Simulation summary

r²SCAN run on ZnAl₆GeP₈ (Pmn2₁) finished: enthalpy of formation = -0.62 eV atom⁻¹
PBEsol run on Hf17Ge18 (P21) finished: net spin moment = 0.00 μ_B/atom
HSE06 run on CaInGaO4 (Pnma) finished: computed bandgap = 3.90 eV
HSEsol run on RbThZrP₃ (P2₁/m) finished: net spin moment = 0.00 μ_B/atom
r²SCAN run on Y₂Zr₄C₃N₃ (P3m1) finished: enthalpy of formation = -1.44 eV atom⁻¹
r²SCAN run on SrSn₃O₄ (P6̄2c) finished: V/N = 18.2 Å³ per atom
HSE06 run on BaMn₂Sb₂ (I4/mmm) finished: computed Eg (direct) = 1.08 eV; vs experimental value: band gap = 0.41 eV (tetragonal ThCr2Si2-type, four-probe electrical resistivity)
r2SCAN+rVV10 run on MgHgTe₂ (F4̄3m) finished: V/N = 34.0 Å³ per atom